DFT results

Cd2SSe [R3m], (11-20) surface, 8.4 Å film
functional: PBE
remark: doubtful: it includes the strain energy of another functional's geometry
γ_surf: 0.28 J m⁻²

Ga2 In1 O6 Sc1 [R3], neutral vacant Ga site (Va_Ga) (site 2 of 2), 40 atoms per supercell
functional: r2SCAN
average outward movement of the atoms coordinating the defect site: 0.207 angstrom
maximum host-atom displacement: 0.313 angstrom

Nb1 S4 Sb1 [P6̄m2], substitutional P on the S site (P_S) (next to 3 Sb), 1 out of 16
functional: PBE+D3(BJ)
lattice parameter a: 3.396 angstrom
c-axis lattice parameter: 12.35 angstrom
average nearest-neighbor distance at the 3-coordinate dopant site: 2.632 angstrom
change in average atomic volume: 1.973 %

lutetium tantalate (LuTaO₄) [Pc], (010) slab, 5.0 Å thick
functional: LDA
E_vac − E_CBM: 3.80 eV

tellurium (Te), (0001) thin film, ~12 Å thick, outermost Te replaced by S
functional: r²SCAN+D3(BJ)
remark: doubtful
work function Φ: 6.35 eV

Co1 Fe7 [Im3̄m], substitutional Au on the Co site (Au_Co), 1 out of 4
functional: MACE-MPA-0 (machine-learned potential)
substitution energy: 1.13 eV

ordered In₀.₂₅Ga₀.₂₅Al₀.₅Sb (010) surface [Cm], 6.6 Å thick
functional: PBEsol
mean distance to the closest neighbouring atom: 2.679 angstrom
extent of the slab's atomic coordinates along the surface normal: 5.114 angstrom
minimum atomic pair distance r_min: 2.631 angstrom

Ge1 Pb1 (110) surface [F4̄3m], 9.1 Å thick
functional: PBEsol
remark: doubtful
DOS within ~0.2 eV of E_F: 0.171 states/eV per atom

zinc monoarsenide (ZnAs) [Pbca]
functional: PBE
theoretical E_g: 0.33 eV
measured: band gap 0.9 eV (diffuse reflectance)

Li4NH [I41/a], (001) surface, 7.4 Å film
functional: PBEsol
ionisation energy: 2.45 eV

Co1 Cu3 [Cmcm]
functional: MEAM (force field)
lowest optical phonon frequency at Γ (imaginary shown as negative): 114.6 cm-1

MoSi2C3 [P3m1]
functional: SevenNet-0 (machine-learned potential)
G_VRH: 64.00 GPa
VRH-averaged elastic modulus E: 173.5 GPa
C11: 290.3 GPa
C12: 126.5 GPa
C13: 156.4 GPa
C33: 368.5 GPa